{"formula": "Y2InN3", "sg": "P-3m1", "case": "at 10 GPa", "xc": "GGA-PBEsol", "volume [Å³ per atom]": 13.0}
{"formula": "Mg3CdZn2Te6", "sg": "P3m1", "xc": "GGA-PBEsol", "volume [Å³ per atom]": 31.7}
{"formula": "B-type lanthana", "xc": "GGA-PBE", "volume [Å³ per atom]": 16.9, "lab value": "La2O3 (Ia-3): volume 18.62 Å³/atom (diffraction)"}
{"formula": "Cu5Mo", "sg": "R-3c", "xc": "EAM (force field)", "volume [Å³ per atom]": 12.8}
{"formula": "ordered WS1.25Se0.75", "sg": "Cm", "case": "Cm chemical order, 45% hetero-pairs", "xc": "GFN1-xTB (tight binding)", "volume [Å³ per atom]": 17.7}
{"formula": "TiTaRu2", "sg": "P4/mmm", "case": "-0.5% biaxial strain in the (001) plane", "xc": "GGA-PBEsol", "volume [Å³ per atom]": 14.7}
{"formula": "Al2NP", "sg": "P-6m2", "xc": "rVV10", "volume [Å³ per atom]": 21.2}
{"formula": "lithium aluminum oxide", "sg": "P3m1", "xc": "GGA-PBEsol", "volume [Å³ per atom]": 10.0, "lab value": "LiAlO2 (P41212): volume 10.52 Å³/atom (diffraction)"}
{"formula": "zirconium germanate", "sg": "P-4m2", "case": "under 6 GPa", "xc": "GGA-PBEsol", "volume [Å³ per atom]": 10.2, "lab value": "ZrGeO4 (I41/a) at ambient pressure: volume 10.41 Å³/atom (diffraction)"}
{"formula": "ScSb3Se4Te2", "sg": "R3m", "xc": "MACE-MPA-0+D3(BJ) (machine-learned potential)", "volume [Å³ per atom]": 27.2}
{"formula": "Ga3AlLi4O8", "sg": "P1", "case": "+1.2% (001) biaxial strain", "xc": "PET-OMAD-S+D3(BJ) (machine-learned potential)", "volume [Å³ per atom]": 10.5}
{"formula": "TaLaO2Se2", "sg": "R-3m", "xc": "SevenNet-l3i5 (machine-learned potential)", "volume [Å³ per atom]": 19.0}
{"formula": "ordered W0.6Mo0.4C", "sg": "Cm", "case": "-1.5% (100) biaxial strain", "xc": "GGA-PBEsol", "volume [Å³ per atom]": 10.0}
{"formula": "Cd6SeTe5", "sg": "Cm", "xc": "Stillinger-Weber (force field)", "volume [Å³ per atom]": 32.9}
{"formula": "ordered Cd0.75Hg0.25Te", "sg": "P-43m", "xc": "Stillinger-Weber (force field)", "volume [Å³ per atom]": 33.9}
{"formula": "ordered Ta1.5Nb1.5Pb", "sg": "R32", "case": "+2.4% (0001) biaxial strain", "xc": "GGA-PBE", "volume [Å³ per atom]": 19.7}